DFT results

PBE predicts that rutile-type RhO2 has a lattice parameter a of 4.528 angstrom, a c-axis lattice parameter of 3.110 angstrom, a D_calc of 7.026 g cm⁻³, a ⟨d_NN⟩ of 1.965 angstrom and a mean Rh–neighbor distance (6 nearest neighbors) of 1.980 angstrom. Measurements on RhO2 (P42/mnm) find a = 4.487, c = 3.089 Å (powder X-ray diffraction) and a density of 7.19 g/cm³.
PBEsol predicts that a (11-20)-oriented GeSiCSn surface (R3m) (t_film = 9.3 Å) has an average DOS within approximately ±0.2 eV of the Fermi level of 0.266 states/eV per atom.
HSE06 gives the (11-20) surface of In2AsSb (P3m1) (4.4 Å film) a theoretical smallest direct gap of 2.194 eV. As measured, InAs0.50Sb0.50 (alloy, zinc blende, F-43m) has a band gap of 0.11 eV (film, 5 K, magneto-infrared transmission).
HSE06 predicts that a sheet of Ge2SSe (Pmc21) (1 layer) (remark: doubtful) has a VBM depth below vacuum of 5.09 eV. In the lab, Ge2SSe (alloy, Pnma) shows an ionisation energy of 5.6 eV (XPS).
PBE predicts that TiRuSi (Pnma) has a formation energy from the elements of -0.81 eV atom⁻¹.
r2SCAN gives Mn4Fe8Co3Ni (I4mm) a formation energy from the elements of -0.06 eV atom⁻¹.
PBEsol gives Al4As2PSb (Pm) a hole conductivity effective mass (directional harmonic mean) of 0.240 m₀ and an energy of mixing ΔE_mix (reference states: Al4As3Sb and Al4P3Sb, both in space group Amm2) of 2.361 meV atom⁻¹.
WC gives rock-salt HfN an average DOS within approximately ±0.4 eV of the Fermi level of 0.291 states/eV per atom.
PBEsol gives an In(Al) center in chalcopyrite Ga0.5Al0.5P (1/8 substitution) a substitution energy of 0.86 eV.
PBE predicts that the (010) surface of Mn3Pd2Au (Cmmm) (12.0 Å film) has a net magnetic moment μ of 2.17 μ_B/atom.
PBE gives a (0001) film of Fe (about 10 Å thick, with Ni for the outermost Fe) (remark: doubtful) an average DOS within approximately ±0.2 eV of the Fermi level of 1.441 states/eV per atom, a spin polarisation near the Fermi level of -20.55 % and a largest atomic spin magnetic moment of 1.342 μ_B.
PBE gives a Ge(N) center (site 2 of 4) in YScAl4N6 (Cm) (1/18 substitution) (remark: doubtful: it includes the strain energy of another functional's geometry) a substitution energy of 6.49 eV.